Calculations on CdGeN₂ (P3m1) with PET-OMAD-S (machine-learned potential) yield a volume of 13 Å³ per atom. With optB88-vdW, we obtain for MgZnPI (P3m1) a calculated smallest direct gap of 0.940 eV. Calculations on the (0001) surface of α-quartz GeO2 (P3221) (9.6 Å film) with DFT-r2SCAN (remark: doubtful: it includes the strain energy of another functional's geometry) yield a surface energy of 0.6 J/m². Calculations on SrRuO₃ (Cmcm) with DFT (LDA) yield a density of states within about 0.4 eV of the Fermi level of 0.624 states/eV per atom. With SevenNet-0 (machine-learned potential), we obtain for In2GaAlO6 (Cm) a highest zone-centre vibration of the computed cell of 720.2 cm⁻¹. With DFT-PBEsol, we obtain for the Al_{Zn} defect in Li₄Zn₄As₃P (P4̄3m) (sublattice concentration 1/8) a lattice constant a of 5.850 Å, a mean distance from the doped site to its 4 nearest neighbours of 2.510 Å and a change in volume per atom of 1.108 %. Calculations on Cd₂Zn₂Te₃Se (R3m) with MACE-MPA-0+D3(BJ) (machine-learned potential) yield a shear modulus (Hill average) of 14.66 GPa, a Young's modulus (Hill average) of 39.67 GPa, an elastic constant C11 of 68.80 GPa, an elastic constant C12 of 34.91 GPa, an elastic constant C13 of 29.14 GPa and an elastic constant C33 of 82.47 GPa. Calculations on Ge₂SeTe (P2₁/m) with DFT (LDA) yield a calculated band gap of 0.5 eV. With DFT (LDA), we obtain for the (110) surface plane of zinc-blende GaN (9.7-Å-thick slab) a calculated band gap of 1.5 eV. When bulk GaN (zincblende, F-43m) is measured, the band gap is 3.3 eV (0 K, direct). Calculations on the N_{S} defect in 1T-TiS₂ (P3̄m1) (+1.5% biaxial strain in the (0001) plane, 1/18 doping) with PBE+D3(BJ) (remark: doubtful: the average over energy may be far from the value at the Fermi level itself, and can even change the other way) yield a density of states within about 0.4 eV of the Fermi level of 0.165 states/eV per atom. Calculations on LiTaO₃ (R3̄c) with DFT-PBE yield a hole mass (harmonic mean over directions) of 1.774 m_e. With HSE06@PBE, we obtain for the (112̄0) surface plane of SnSi₃ (R3m) (hydrogen-terminated film, 6.1 Å thick) an ionization potential of 5.2 eV. With vdW-DF-C09, we obtain for the (0001) surface of Ba3GaN3 (P63/m) (8.5 Å film) an ionization potential of 2.4 eV. With DFT (LDA), we obtain for the (112̄0) surface plane of PbGeCSi (R3m) (5.7-Å-thick slab) a density of states within about 0.2 eV of the Fermi level of 0.530 states/eV per atom. Calculations on the (010) surface plane of beta-Ga₂Se₃ (Cc) (5.8-Å-thick slab) with HSE06@PBE yield a calculated smallest direct gap of 2.542 eV. Measurements on bulk Ga2Se3 (β, Cc) find a band gap of 1.98 eV (300 K, electrical). Calculations on In6P2Sb3As (Pmm2) with SevenNet-l3i5 (machine-learned potential) yield a volume of 32 Å³ per atom. With MACE-MPA-0 (machine-learned potential), we obtain for AuCuSn₂ (Imm2) a shear modulus (Hill average) of 18.80 GPa and a Young's modulus (Hill average) of 51.84 GPa. With PBE+D3(BJ), we obtain for Cr substituting for Mo in WMoS4 (P-6m2) (under +3% of biaxial strain in the (0001) plane, 1 in 4) (remark: doubtful) a lattice constant a of 3.245 Å, a lattice constant c of 11.94 Å, a mean distance from the doped site to its 6 nearest neighbours of 2.347 Å and a change in volume per atom of -0.401 %. Calculations on the (110) surface of TiTaNbC3 (I4mm) (4.4 Å film) with r2SCAN+rVV10 (remark: doubtful: it includes the strain energy of another functional's geometry) yield a surface energy of 2.1 J/m². Calculations on a two-dimensional structure of TaS₂ (R3̄m) (number of layers: 3) with vdW-DF-cx yield a work function of 5.2 eV. In the lab, TaS2 (P63/mmc) shows a work function of 5.6 eV. Calculations on the neutral W_{Nb} defect in NbWS₂Se₂ (P6̄m2) (pure-element reservoirs, 24-atom supercell) with DFT-PBE (remark: doubtful: it includes the strain energy of another functional's geometry) yield a formation energy of 0.6 eV. With DFT-r2SCAN, we obtain for the (110) surface plane of CoCuAl₂ (P4/mmm) (12.2-Å-thick slab) (remark: doubtful) a work function of 4.7 eV. With DFT (LDA), we obtain for the (112̄0) surface plane of In₂Ga₃P₅ (R3m) (5.9-Å-thick slab) a calculated band gap of 0.4 eV. In experiments on Ga0.6In0.4P (alloy, F-43m), the optical gap is 1.85 eV (continuous film 3-3.5 nm thick on GaP(111), ion-implanted and annealed, light absorption edge extrapolation). Calculations on N substituting for Se in wurtzite ZnSe (P63mc) (1 in 18) with DFT-PBEsol yield a calculated widest gap near the Fermi level of 1.213 eV and a calculated gap between filled and empty levels of 0.000 eV. Measurements on ZnSe (P63mc) find a band gap of 2.87 eV (at 15 K, by transmission spectroscopy, on a single crystal). With r2SCAN+rVV10, we obtain for a two-dimensional structure of MnFeP₂S₆ (C2) (1-layer slab) a net magnetic moment of 0.9 μB per atom. Calculations on a two-dimensional structure of Ge₂SSe (P2₁/m) (number of layers: 2) with DFT (LDA) yield a calculated band gap of 1.1 eV. Experimentally, bulk Ge2SSe (alloy, Pnma) has a band gap of 1.38 eV (polarised absorption and photoreflectance). Calculations on zinc-blende BeSe (F4̄3m) with DFT-PBE yield a volume of 17 Å³ per atom. Calculations on KAuCl₄ (I4/mcm) with DFT (LDA) yield a volume of 26 Å³ per atom. In the lab, KAuCl4 (P21/c) shows a volume of 27.61 Å³/atom (diffraction). With DFT-PBE, we obtain for O substituting for N (site 3 of 3) in YSc5N6 (P-3m1) (4.17% O) a lattice constant a of 3.240 Å, a lattice constant c of 15.88 Å, a mean distance from the doped site to its 6 nearest neighbours of 2.317 Å and a change in volume per atom of -0.215 %. Calculations on a sheet of CdCl2 (R-3m) (1 layer) with HSE06@PBE yield an ionization potential of 9.0 eV. Calculations on the (110) surface plane of B1 PbSe (10.9-Å-thick slab) with DFT-PBE yield a mean distance to the nearest neighbour of 2.988 Å, a distance between the film's outermost nuclei of 8.661 Å and a shortest distance between two atoms of 2.939 Å. With PET-MAD-S 1.6 (machine-learned potential), we obtain for δ-AuSn a formation energy of -0.1 eV per atom. Experimentally, it has a formation enthalpy of -30.45 kJ/mol (Δ, 273 K).